Computed values

monoclinic AgCuLa2Cd2P4 [Cm] by HSE12 => theoretical VBM–CBM gap 1.08 eV
rhombohedral SnCuAu2 [R3m], -1.5% biaxial strain in the (10-10) plane, other dimensions held by HSE06 => theoretical VBM–CBM gap 0.00 eV
GeSb3 [R-3m] by HSE06 => theoretical VBM–CBM gap 0.00 eV
ilmenite-type SnZnO3 [R-3], +3.6% uniaxial strain along [0001] by HISS => theoretical VBM–CBM gap 4.61 eV [expt.: unstrained SnZnO3 (R-3): optical gap 3.7 eV (at an unstated temperature, by optical absorption)]
monoclinic PdTlRbF3Br [Pm], -1% biaxial strain in the (001) plane by GW (G0W0@HSE06) => theoretical VBM–CBM gap 4.78 eV
cubic ZnAu3 [Pm-3m] by PBEsol => theoretical VBM–CBM gap 0.00 eV
cubic In4SbAs3 [Pm-3m] by HSE06 => theoretical VBM–CBM gap 0.00 eV
orthorhombic Y3SbSe2 [Immm], on the lattice of Y3SbTe2 by HSE06 => theoretical VBM–CBM gap 0.00 eV
rhombohedral Ag3K2CsSb2 [R-3m] by HSE06 => theoretical VBM–CBM gap 1.65 eV
BaCuInSn [R3m], on the lattice of BaPdInSn by HSE06 => theoretical VBM–CBM gap 0.00 eV
GaVO4 [I41/amd], at 6 GPa by PBE0+SOC => theoretical VBM–CBM gap 4.91 eV
rhombohedral Ba2TeBr2 [R-3m] by r2SCAN+D3(BJ) => theoretical VBM–CBM gap 3.08 eV